Simulation summary

MgZnNF in P-6m2
functional: DFT-PBEsol
lattice parameter a: 3.510 Å
cell parameter along the c axis: 4.460 Å
ρ: 4.282 g/cc
⟨d_NN⟩: 2.027 Å
minimum interatomic distance: 2.027 Å

W2MoSi6 (tungsten molybdenum silicide) in Fmmm, (001) surface plane, film thickness 20.4 Å
functional: rev-vdW-DF2
remark: doubtful: it includes the strain energy of another functional's geometry
γ_surf: 2.60 J m⁻²

Fe2Co3PtNi2 in Pmmm, Mn substituting for Fe (next to 4 Co, 4 Ni and 4 Pt), 25% Mn
functional: AM05
N(E) within ~0.4 eV of E_F: 1.008 states/eV per atom
degree of spin polarisation around E_F: -31.30 %
net spin magnetization integrated over the cell: 23.85 μ_B
largest single-site spin moment (m_max): 3.093 μ_B

IrPtNi2Si4 in Pm, Pd substituting for Ni (site 2 of 2), under -1% of biaxial strain in the (100) plane (on the ordered crystal's own axes), 12.5% Pd
functional: SCAN
N(E) within ~0.4 eV of E_F: 0.244 states/eV per atom

SrCaSTe in R3m, neutral S vacancy, 28-atom cell
functional: DFT-PBE
average displacement of first-nearest-neighbor atoms away from the defect site: 0.043 Å
maximum host-atom displacement: 0.073 Å

CrF3 (chromium(III) fluoride) in R-3c, Co(Cr), site fraction 1/8
functional: vdW-DF-C09
remark: doubtful: the moment doesn't fit the electron count, so bands are partly filled on this k-mesh
net spin magnetization integrated over the cell: 23.62 μ_B
largest single-site spin moment (m_max): 2.752 μ_B

Bi2SSe2 in R-3m, sheet, 1 layer
functional: hybrid DFT (HSE06)
electron affinity χ: 4.87 eV

ScAlO3 (scandium aluminate) in R3c, neutral V(Sc), 40-atom simulation cell
functional: DFT-PBE
average displacement of first-nearest-neighbor atoms away from the defect site: 0.175 Å
maximum host-atom displacement: 0.219 Å

ZrHfTi2O8 in C222
functional: DFT (r2SCAN)
remark: doubtful: it includes the strain energy of another functional's geometry
E_form: -3.57 eV per atom

La2O3 in C2/m, under -4.5% of biaxial strain in the (11-20) plane
functional: DFT-PBEsol
theoretical largest energy gap near the Fermi level: 3.494 eV
theoretical E_gap (HOMO-LUMO): 3.494 eV
experimental value: unstrained La2O3 (P-3m1): band gap 5.34 eV (optical spectra)

AlN (aluminum nitride), (11-20) surface plane, film thickness 9.3 Å
functional: DFT (r2SCAN)
electron affinity χ: 2.52 eV
experimental value: AlN (wurtzite, P63mc): electron affinity 1.9 eV (298 K)

RhB in P63/mmc
functional: DFT-PBEsol
N(E) within ~0.4 eV of E_F: 0.135 states/eV per atom

LaCu2Ge2 (lanthanum copper germanide) in I4/mmm
functional: DFT-PBEsol
N(E) within ~0.4 eV of E_F: 0.266 states/eV per atom

HfWO5 (hafnium tungsten oxide) in Pm, N(O) (site 4 of 5), 5% N substitution
functional: DFT-PBEsol
N(E) within ~0.4 eV of E_F: 0.133 states/eV per atom

(11-20) SnPb3C2Ge2 surface in P3m1, film thickness 10.3 Å
functional: DFT-PBE
⟨d_NN⟩: 2.442 Å
slab thickness between the outermost nuclei: 9.756 Å
minimum interatomic distance: 2.224 Å

In2AlN3 (indium aluminum nitride) in P3m1, neutral V(In) (site 2 of 2), 24-atom simulation cell
functional: DFT (r2SCAN)
average displacement of first-nearest-neighbor atoms away from the defect site: 0.130 Å
maximum host-atom displacement: 0.183 Å